compound; symmetry; system; theory; remark; result; experiment
CaPdRhY; No. 216; -; r²SCAN; -; lattice constant a 6.890 Å; -
Au4PdSc; -; (010) film, roughly 9 angstroms thick, using the ordered phase's crystallographic axes, outermost gold atoms replaced by copper; HSE06; -; computed band gap 0.00 eV; -
Au3Co2Hf3; No. 189; Li(Au), 1 out of 9; r²SCAN; -; density of states within about 0.4 eV of the Fermi level 0.587 states/eV per atom; -
Sc5Si2Te2; -; (001) film, about 11 Å thick (on the ordered crystal's own axes), with La for the outermost Sc; LDA; -; density of states within about 0.2 eV of the Fermi level 0.936 states/eV per atom; -
Al2FeMn; -; (110) film, t ≈ 8 Å, outermost Fe atoms replaced with Co; HSE06; doubtful; work function 4.75 eV; -
Y5ScSb6; C2/m; Ge substituting for Sb (site 2 of 2), 1 in 18; BLYP; doubtful: it includes the strain energy of another functional's geometry; substitution energy 0.93 eV; -
chalcopyrite CuGaS2; -; Sb(Cu), 1 out of 8; GW (G0W0 from PBE); -; "computed widest gap near the Fermi level 1.512 eV; computed gap between filled and empty levels 1.512 eV"; undoped CuGaS2 (chalcopyrite, I-42d): band gap 2.4 eV
Ir3Rh; No. 12; V(Ir)^{×} (site 3 of 3), 32-atom host supercell; r2SCAN+SOC; -; density of states within about 0.4 eV of the Fermi level 1.022 states/eV per atom; -
BeHSbSr; No. 156; (11-20) surface, film thickness 16.8 Å; r²SCAN; -; surface energy 0.77 J/m2; -
La3RuTe; No. 12; -; N12; doubtful: it includes the strain energy of another functional's geometry; energy of formation -0.69 eV/atom; -
BMg2; No. 12; -; HSE06; -; computed band gap 0.00 eV; -
CdHgTe4Zn2; No. 25; Zn(Cd)^{×}, 32-atom host supercell; PBEsol; -; "computed widest gap near the Fermi level 0.431 eV; computed gap between filled and empty levels 0.431 eV"; -
As3GeNi4Y2; No. 115; -; LDA; -; density of states within about 0.4 eV of the Fermi level 0.482 states/eV per atom; -
GaGeLaZn2; No. 44; (010) surface, film thickness 8.6 Å; r²SCAN; -; surface energy 0.94 J/m2; -
Se2Te; No. 12; sheet, thickness of 3 layers; GW (G0W0 from r2SCAN); -; computed smallest direct gap 1.810 eV; -
B1 GaN; -; Co(Ga), x_Co = 6.25%; PBEsol; -; computed gap between filled and empty levels 0.153 eV; -
MgPbSSe; No. 187; (11-20) surface, film thickness 8.0 Å; SCAN+rVV10; doubtful: it includes the strain energy of another functional's geometry; surface energy 0.38 J/m2; -
Ba3Bi2Na3P; No. 189; (10-10) surface, film thickness 21.7 Å; HISS; -; electron affinity 2.32 eV; -
MgSSe3Zn3; No. 156; Li(i)^{×}, 32-atom supercell, elemental reference states; MACE-MPA-0 (machine-learned potential); -; defect formation energy -0.45 eV; -
AgAu4Mn; No. 123; (101) surface, film thickness 9.4 Å; vdW-DF-C09; "not the ground state; doubtful: it includes the strain energy of another functional's geometry"; surface energy 1.90 J/m2; -
AuBi2Pt; No. 166; (11-20) surface, film thickness 6.0 Å; PBEsol; -; density of states within about 0.2 eV of the Fermi level 0.566 states/eV per atom; -
9R Li; No. 166; (0001) surface, film thickness 14.9 Å; r²SCAN; -; density of states within about 0.2 eV of the Fermi level 0.492 states/eV per atom; -
Th2Al2C3; Pnnm; La substituting for Th, 1 in 8; r2SCAN+SOC; -; substitution energy 0.91 eV; -
NiSTe; No. 156; sheet, thickness of 2 layers; HSE06+D3(BJ); -; computed band gap 0.00 eV; -
Al3CoNi2Zr3; No. 189; (10-10) surface, film thickness 11.7 Å; HSE12; -; computed band gap 0.00 eV; -
Pb5Se2Te3; No. 71; (100) surface, film thickness 6.7 Å; PBEsol; doubtful: the cells may differ in a second way, such as a distortion that only some of them made, so their differences needn't come from the stated change; electron affinity 4.30 eV; -
F5K2Ti; No. 71; (100) surface, film thickness 8.0 Å; HSE06; -; surface energy 0.44 J/m2; -
CoLaZn; No. 189; (10-10) surface, film thickness 18.2 Å; r2SCAN+rVV10; -; density of states within about 0.2 eV of the Fermi level 0.615 states/eV per atom; -
AuHf2Rh2; No. 127; (101) surface, film thickness 10.3 Å; r2SCAN+SOC; doubtful; density of states within about 0.2 eV of the Fermi level 0.588 states/eV per atom; -
Al2AsN; No. 8; -; HSE06; doubtful; hole mass (harmonic mean over directions) 0.582 m_e; -
AsCsPb; No. 160; (010) surface, film thickness 10.9 Å; PBEsol; -; computed band gap 0.61 eV; -
Br4CsO2PuRb; No. 8; -; HSE06; -; net moment 0.22 μB/atom; -